First-principles data

BaReO3 (P63mc) / DFT (PBEsol) / average volume per atom 15.3 Å^3/atom
Sn3PbO4 (R3m), external pressure of 1 GPa / rev-vdW-DF2 / average volume per atom 20.5 Å^3/atom
InAlO3 (R3c), +1% biaxial strain in the (10-10) plane, other dimensions held / HSE06@PBE / calculated band gap Eg 3.70 eV
α-CuInSe2, biaxial ε∥ = +1.5%, (001) plane / DFT (r2SCAN) / strain energy 2.083 meV atom⁻¹ / mean in-plane stress σ∥ (positive = tensile) 0.903 GPa
trigonal Te, biaxial ε∥ = +1%, (0001) plane / DFT (PBE) (remark: without LO-TO splitting) / highest phonon wavenumber at q = 0 (without LO–TO splitting) 131 1/cm; vs experimental value: unstrained Te (P3221): highest zone-centre phonon = 141 cm⁻¹ (Raman at room temperature)
WRe2S3Se3, sheet, -1% biaxial strain in its plane / DFT (PBEsol) (remark: doubtful) / electron affinity (EA) 4.25 eV
Nb5C2N3 (R-3m) / PET-MAD-S 1.6 (machine-learned potential) (remark: without LO-TO splitting) / highest phonon wavenumber at q = 0 (without LO–TO splitting) 610 1/cm
VO2 (I41/amd), external pressure of 3 GPa / DFT (r2SCAN) / magnetic moment 0.33 μ_B/atom
TiMo2NbO8 (Immm) / optB88-vdW / average volume per atom 11.3 Å^3/atom
CoAl (R-3m), ferromagnetic / DFT (PBEsol) / lattice parameter a 2.682 Å / c-axis length 11.51 Å / theoretical density 5.970 g cm⁻³ / mean NN distance 2.465 Å; vs experimental value: CoAl (B2, Pm-3m): density = 6.14 g/cm³ (from lattice parameters)
ζ-FeZn13, biaxial ε∥ = -0.8%, (001) plane / PET-OMAD-S (machine-learned potential) / strain energy 0.818 meV atom⁻¹ / mean in-plane stress σ∥ (positive = tensile) -1.193 GPa
ZrGeO4 (P-4m2) / DFT (r2SCAN) / average electron effective mass 0.30 m_e
YLu3Ni4Sb4 (P-43m), at 3 GPa / DFT (r2SCAN) / calculated minimum direct band gap 0.341 eV
InBAs2 (P-4m2) / PET-OMat-S (machine-learned potential) / G_VRH 34.62 GPa / Hill-averaged Young's modulus 89.88 GPa / elastic stiffness coefficient c11 117.9 GPa / elastic stiffness coefficient c12 44.13 GPa / elastic stiffness coefficient c13 56.73 GPa / elastic stiffness coefficient c33 118.0 GPa
SnWO5 (Pmn21) / DFT (PBE) / average electron effective mass 0.79 m_e
Al3NSb2 (P3m1), -3.6% equibiaxial strain in (0001), other strain components zero / DFT (PBE) / mean NN distance 2.273 Å / minimum first-shell distance around N 1.859 Å / d_max from N to its first coordination shell 1.859 Å
Mg3Zn5O8 (Pm) / PBEsol+D3 / calculated minimum direct band gap 1.682 eV
Ga3N2Sb (P3m1) / MACE-MPA-0 (machine-learned potential) / average volume per atom 17.1 Å^3/atom
ThRu2 (Fd-3m), +2% biaxial strain in the (001) plane, other dimensions held / DFT (r2SCAN) / mean NN distance 2.876 Å / minimum first-shell distance around Th 3.177 Å / d_max from Th to its first coordination shell 3.350 Å
LiF (Fm-3m) / RPBE / average volume per atom 9.1 Å^3/atom; vs experimental value: volume = 8.17 Å³/atom (diffraction)
Cr2TiS4 (C2/m), -1% uniaxial strain along [001] / DFT (PBEsol) / average volume per atom 15.9 Å^3/atom
Au2AgSn3 (R-3c), on the lattice of Au2CuSn3 / DFT (PBEsol) / mean NN distance 2.725 Å / Ag-site bond length averaged over the 8 nearest neighbours 2.774 Å
Cs2Cd2Br3F3 (R-3m) / DFT (LDA) / calculated band gap Eg 0.58 eV
SnSiO4 (P21/c), external pressure of 7.5 GPa / revTPSS / calculated minimum direct band gap 2.605 eV
SrSc2HfO6 (Imm2), external pressure of 16 GPa / DFT (PBEsol) / calculated band gap Eg 3.96 eV
Sc2AlN3 (C2/m) / DFT (PBEsol) / theoretical density 4.255 g cm⁻³ / mean NN distance 2.128 Å / lattice parameter a 15.95 Å / unit-cell parameter b 3.074 Å / c-axis length 5.355 Å / lattice angle β of the conventional cell 109.2 deg
ZrSe2 (P42/nmc), at 2 GPa / DFT (PBE) / lattice parameter a 4.616 Å / c-axis length 6.656 Å / theoretical density 5.835 g cm⁻³ / mean NN distance 2.685 Å / Zr-site bond length averaged over the 4 nearest neighbours 2.685 Å; vs experimental value: ZrSe2 (hexagonal, P-3m1) at ambient pressure: density = 5.48 g/cm³
TaC (P63/mmc), external pressure of 3 GPa / PW91 / density of states N(E) averaged over approximately EF ± 0.2 eV 0.408 states/eV per atom
Mn2P2S3Se3 (R3), -0.5% biaxial strain in the (0001) plane / rev-vdW-DF2 / highest spin magnetic moment among all atomic sites 4.133 μ_B / strain energy 0.473 meV atom⁻¹ / mean in-plane stress σ∥ (positive = tensile) -0.630 GPa; vs experimental value: unstrained MnPS1.5Se1.5 (alloy, layered rhombohedral, MnPSe3 type, R-3): ordered moment = 4.37 μB (for Mn, 15 K, neutron magnetic PDF)
CrTeO4F (C2/c) / PBE+U / highest spin magnetic moment among all atomic sites 2.900 μ_B
cubic ZrO2 (Fm-3m) / DFT (PBE) / direction-averaged hole mass mh (harmonic mean) 0.712 m_e / G_VRH 102.8 GPa / Hill-averaged Young's modulus 269.4 GPa / elastic stiffness coefficient c11 519.9 GPa / elastic stiffness coefficient c12 93.85 GPa; vs experimental value: Young's modulus = 210 GPa (cubic), C11 = 410 GPa (cubic, single crystal, Y2O3-stabilised, 4-20 wt% Y2O3), C12 = 110 GPa (cubic, single crystal); ZrO2 (monoclinic, P21/c): shear modulus = 96 GPa (polycrystal, 298 K)
Hg2SeS (P-4m2) / Stillinger-Weber (force field) / lowest Γ-point phonon frequency excluding acoustic modes (imaginary reported as negative) 69.80 1/cm